DFT results

compound  space group  case  measured  functional  remark  result
chalcopyrite ZnSiAs2  I-42d  temperature: 600, bands: hse06, carriers: holes, doping: 19  -  strained cells' stresses (r2SCAN)  -  input longitudinal modulus for the AMSET calculation 142 GPa
half-Heusler ScPtBi  -  -  -  r2SCAN+rVV10  only rough, in a semimetal  second-highest principal plasma energy divided by the highest 1
barium triselenide  P-421m  -  band gap = 1.6 eV (powder, optical absorption edge)  HSE06 hybrid DFT  -  theoretical band gap Eg 1.9 eV
Ga2SeS  P-6m2  -  -  r2SCAN+rVV10  -  theoretical band gap Eg 1.6 eV
Lu3AlO6  R-3  (21-31) face  -  r2SCAN meta-GGA  -  γ_surf 1.4 J/m²
Sb3O3S  R-3  -  -  r2SCAN, intrinsic part, bands filled at 300 K  -  σSH (r2SCAN, spin ∥ spin current) 105 ħ/e S/cm; spin Hall conductivity (r2SCAN) 21 ħ/e S/cm
Sc3Se2S2  C2/m  -  -  phonons alone in r2SCAN, at 300 K  -  electron MFP at 300 K from r²SCAN 8.8 nm
Li3Ti4O8  R-3m  -  -  r2SCAN meta-GGA  -  mass density 3.89 g/cm^3; E_hull (compound itself excluded from the hull) 50 meV per atom; E_coh per atom 6.01 eV/atom; electronic DOS g(EF) 0.08 per eV per atom